Calculated properties

GGA-PBEsol predicts that orthorhombic Hf2ZrMoPb2 [Immm, No. 71] has a lattice constant a of 3.727 Å, a unit-cell parameter b of 4.619 Å, a c-axis length of 15.12 Å, a crystal density of 12.23 g cm⁻³, an average nearest-neighbor distance ⟨dNN⟩ of 2.933 Å and a closest atom–atom distance of 2.897 Å. PET-OMat-S+D3(BJ) (machine-learned potential) gives a nanosheet of monoclinic SnPtS2Se2 [C2/m, No. 12] (layer count 2) an energy of cleavage of 0.40 J/m^2. r²SCAN predicts that the Se_As defect in zinc-blende AlAs (sublattice concentration 1/16) has a lattice constant a of 5.673 Å, an avg. dopant–NN distance (4 neighbors) of 2.563 Å and a change in cell volume per atom of -0.182 %. GGA-PBEsol predicts that monoclinic WMoSi4(1 0 0) surface [C2/m, No. 12] (thickness t = 15.7 Å) has a vacuum work function of 4.53 eV. GGA-PBEsol gives monoclinic InGaAl4N6 [Cm, No. 8] an average nearest-neighbor distance around Ga (CN = 4) of 1.954 Å and an average nearest-neighbor distance around In (CN = 4) of 2.109 Å. GGA-PBEsol predicts that tetragonal Ta2Fe2BiSb [P-4m2, No. 115] has a harmonic average of the effective mass of holes over crystal directions of 0.905 mₑ and a mixing energy relative to TaFeSb and TaFeBi in the F-43m structure of 4.936 meV atom⁻¹. GGA-PBE predicts that face-centered cubic Pd has an electronic DOS in a window of about ±0.2 eV centered on the Fermi energy of 2.128 states/eV per atom and a mean carrier speed at the Fermi energy of 2.929 10⁵ m/s. RPBE gives the (100) surface of Mo2CoS4 [C2/m] (16.9 Å film) (remark: doubtful: it includes the strain energy of another functional's geometry) a surface energy σ of 2.17 J/m^2. vdW-DF-cx gives Nb4CrN5 [I4/mmm] (remark: not the ground state) a calculated energy gap of 0.00 eV. LAK predicts that a nanosheet of monoclinic WMoO6 [Pm, No. 6] (number of layers: 1) (remark: doubtful) has an EA of 6.99 eV. GGA-PBE gives ZrTiSi2 [Pmn21] an electronic DOS in a window of about ±0.2 eV centered on the Fermi energy of 0.299 states/eV per atom, a G_Hill of 94.92 GPa and a Young's modulus (Voigt–Reuss–Hill average) of 233.3 GPa. HSE predicts that trigonal ScCuS2(11-20) surface [P3m1, No. 156] (thickness t = 9.4 Å) has an EA of 3.44 eV. PBE+D3(BJ) gives a nanosheet of monoclinic In2Ga4Se3S3 [Cm, No. 8] (number of layers: 1) an energy of cleavage of 0.29 J/m^2. GGA-PBEsol gives orthorhombic ZrSi2(0 0 1) surface [Cmcm, No. 63] (thickness t = 5.5 Å) an average nearest-neighbor distance ⟨dNN⟩ of 2.530 Å, a film thickness t from the outermost nuclear positions of 3.816 Å and a closest atom–atom distance of 2.372 Å. GGA-PBEsol predicts that the neutral S_Se defect (site 1 of 2) in monoclinic SeS [C2, No. 5] (24-atom host supercell, S-rich regime) has a formation energy of 0.08 eV. GGA-PBEsol predicts that alpha-MoSi2(0 0 1) surface [I4/mmm, No. 139] (thickness t = 7.8 Å) has an average nearest-neighbor distance ⟨dNN⟩ of 2.524 Å, a film thickness t from the outermost nuclear positions of 6.270 Å and a closest atom–atom distance of 2.508 Å. r²SCAN gives the Cu_Hg defect in triclinic Cd2HgZnSe4 [P1, No. 1] (sublattice concentration 1/4) (remark: doubtful: it includes the strain energy of another functional's geometry) an energy of substitution of 0.70 eV. r²SCAN predicts that the (001) surface of rock-salt MgSe [Fm-3m] (8.2 Å film) has an average nearest-neighbor distance ⟨dNN⟩ of 2.674 Å, a film thickness t from the outermost nuclear positions of 5.616 Å and a closest atom–atom distance of 2.612 Å. BLYP predicts that monoclinic GeSiO4 [P21, No. 4] has a conduction-band effective mass of 0.65 mₑ. DFT-LDA gives LuCoTeSe [P3m1] a formation energy from the elements of -0.84 eV per atom. r²SCAN predicts that tetragonal LiInO2 [I41/amd, No. 141] has a formation energy from the elements of -1.99 eV per atom. MEAM (force field) predicts that tetragonal CoNi4Al5 [P4/mmm, No. 123] has a c44 of 118.2 GPa, a Poisson's ratio (Hill) of 0.287, a longitudinal sound speed in the polycrystalline material of 6.619 km s⁻¹, a transverse elastic wave velocity in the polycrystal of 3.617 km s⁻¹ and a Debye temperature from elastic constants of 526.1 K. GGA-PBEsol predicts that cubic Na3LiO2 [Pn-3m, No. 224] has a conduction-band effective mass of 0.37 mₑ. r²SCAN predicts that rhombohedral Cu3TaSeS3 [R3m, No. 160] has a volume of 21.2 Å3/atom. r²SCAN gives the Pd_Ru defect in cubic RuGe [Pm-3m, No. 221] (sublattice concentration 1/16) (remark: doubtful) an energy of substitution of 0.44 eV. GGA-PBEsol gives fluorite-type SrF2(1 1 0) surface (thickness t = 8.2 Å) an EA of 0.93 eV. revPBE+D3(BJ) gives wurtzite GaN(10-10) surface [P63mc, No. 186] (thickness t = 11.0 Å) an EA of 3.86 eV. In the lab, it shows an electron affinity of 4.06 eV ((10-10) face, scanning tunnelling spectroscopy in vacuum). SevenNet-l3i5+D3(BJ) (machine-learned potential) predicts that Ba4Hf2ZrPbO12 [I4/mmm] has a formation energy from the elements of -3.02 eV per atom. WC predicts that orthorhombic TaNbBi2(0 1 0) surface [Imm2, No. 44] (thickness t = 3.9 Å) (remark: doubtful: it includes the strain energy of another functional's geometry) has a surface energy σ of 0.96 J/m^2. rev-vdW-DF2 predicts that the As_Te defect (site 1 of 5) in trigonal WMo3Se3Te5 [P3m1, No. 156] (sublattice concentration 1/15) has an energy of substitution of 0.65 eV. GGA-PBEsol predicts that galena (PbS) [Fm-3m, No. 225] has a calculated min. direct gap of 0.193 eV. Experimentally, it has a smallest direct gap of 0.41 eV (rocksalt, 300 K, direct). PBE+D3(BJ) gives a sheet of BiSbTe3 [P2/m] (1 layer) an average nearest-neighbor distance ⟨dNN⟩ of 3.031 Å, a thickness excluding van der Waals radii of 7.528 Å, a lattice constant a of 4.280 Å and a unit-cell parameter b of 7.442 Å.